Calculated properties

Crystal & Symmetry & Method & Theoretical band gap [eV] & measured \\
\hline
Ca16Al24Cr3O60(SeO4) & I-4 & HSE06 & 4.29 & - \\
SrSn2O3 & Pcca, orthorhombic & HSE06 & 2.76 & - \\
NaSnN & P63mc & HSE06+D3 & 1.98 & - \\
pyrochlore Bi2Zr2O7 & - & HSE06 & 4.03 & Bi2Zr2O7 (defect fluorite, Fm-3m): band gap = 2.27 eV (powder, UV-Vis-NIR diffuse reflectance) \\
BaSrGdBiO6 & P-1, triclinic & HSE06 & 3.54 & - \\
Gd2V2O7 & P-1 & r²SCAN+U & 1.11 & - \\
Rb2CuTaSe4 & Fddd, orthorhombic & DD-r²SCANH with spin-orbit coupling & 3.64 & - \\
ordered Ag2Ga0.875Al0.125BS4 & I-4, tetragonal & r²SCANh & 2.86 & - \\
usovite (Ba2CaMgAl2F14) & - & r2SCAN & 8.43 & - \\
Ca7CdTi16O40 & Fmm2 & r²SCANh & 4.52 & - \\
LaMg4Ir & Pmma, orthorhombic & r2SCAN & 0.00 & - \\
AgPb7Sn8Te16 & P1 & HSEsol & 0.00 & - \\
CaLuF5 & C2/c & HSE06 & 8.63 & - \\
GdRhTe & F-43m, cubic & HSE06 & 0.87 & - \\
Si2BP & I-42d, tetragonal & HSEsol & 0.85 & - \\
β-LiAsSe2 & - & HSE06 & 1.12 & band gap = 1.11 eV (powder) \\